Computed values

Crystal  Symmetry  Case  Functional  Remark  Result  lab value
ScGaAl2N4  P-42m  -  LDA  -  calculated band gap 3.09 eV  -
AlTiCN  R3m  -  PET-MAD-S 1.6 (machine-learned potential)  -  bulk modulus 273 GPa  -
In2AsSb  R3m  -  PBE+D4  doubtful: it includes the strain energy of another functional's geometry  formation energy -0.07 eV/atom  -
SnSe2  -  sheet  HSE06  -  electron affinity 5.19 eV  -
hydrophilite (CaCl2)  -  (100)-plane biaxial strain: +1%  PBEsol  without LO-TO splitting  highest zone-center phonon frequency 245 cm-1  -
Ge3Si3N8  Imm2  +1.5% shear strain between [001] and [010]  PBE  -  calculated band gap 2.08 eV  -
tetragonal WSi2  -  under uniaxial strain of -2.25% in the [100] direction  optB88-vdW  -  volume 13.6 Å³/atom  unstrained WSi2 (I4/mmm): volume 13.48 Å³/atom (diffraction)
K6CoO4  P63mc  -  PBE+U  -  formation energy -1.32 eV/atom  -
La2FeScO6  P4/mmm  using the La2FeAlO6 cell parameters  HSEsol  -  net magnetic moment 0.19 μB/atom  -
zinc-blende GeC  F-43m  (001)-plane biaxial strain: -1%  PBEsol  -  volume 11.7 Å³/atom  -
ordered W0.5Mo0.5S2  -  two-dimensional crystal, in-plane εxx = εyy = -1%  PBEsol  -  calculated band gap 1.81 eV  -
Ti4C3N  Pm-3m  (001)-plane biaxial strain: +0.8%  PBE  -  density of states within about 0.2 eV of the Fermi level 0.223 states/eV per atom  -
RbLiNb2Se6  R32  -  PBE  -  formation energy -0.72 eV/atom  -
Pd3Co3Si2Ge  Pm  +2.25% shear deformation between [001] and [010]  PBEsol  -  mean distance to the nearest neighbour 2.301 Å; shortest distance from Si to its first shell of neighbours 2.198 Å; longest distance from Si to its first shell of neighbours 2.742 Å  -
ordered Cd0.25Zn0.75Se  Pm  -  rSCAN  -  calculated smallest direct gap 1.556 eV  Cd0.25Zn0.75Se (alloy, F-43m): band gap 2.46 eV (film, 15 K, photoluminescence)
Al2GeSiO7  Cm  -  r2SCAN+D3(BJ)-ATM  -  volume 10.4 Å³/atom  -
FeSi  P213  using the RuSi cell parameters  PBEsol  -  lowest optical phonon at the zone centre (negative if imaginary) 158.4 cm⁻¹  -
CaMnF4  I4/mcm  (001)-plane biaxial strain: -2.4%  PBE  -  volume 12.9 Å³/atom  -
cubic PbHfO3  Pm-3m  at p = 6 GPa  PBEsol  -  lattice constant a 4.082 Å; density 10.59 g/cm³; mean distance to the nearest neighbour 2.210 Å; shortest distance from O to its first shell of neighbours 2.041 Å; longest distance from O to its first shell of neighbours 2.041 Å; change in volume -3.065 %  -
PtSe2  -  two-dimensional crystal, uniaxial strain εyy = -0.5%, y in-plane and ⊥ shortest lattice vector  PBEsol  without LO-TO splitting  highest zone-center phonon frequency 230 cm-1  -
WPbSi2O8  Pmmm  -  PBE  doubtful  density of states within about 0.4 eV of the Fermi level 0.329 states/eV per atom  -
MgHgSeTe  R3m  -4.5% uniaxial strain along [1-100]  PBEsol  -  mean transverse strain 1.650 %  -
InAuO  Cmme  -1.5% biaxial strain in the (001) plane  MACE-MPA-0 (machine-learned potential)  -  energy relative to the unstrained cell 1.301 meV/atom; mean in-plane stress, positive in tension -0.649 GPa  -
Mn5Si3  P63/mcm  under uniaxial strain of +2% in the [11-20] direction  MACE-MPA-0 (machine-learned potential)  -  energy relative to the unstrained cell 3.218 meV/atom; uniaxial stress, positive in tension 4.186 GPa  -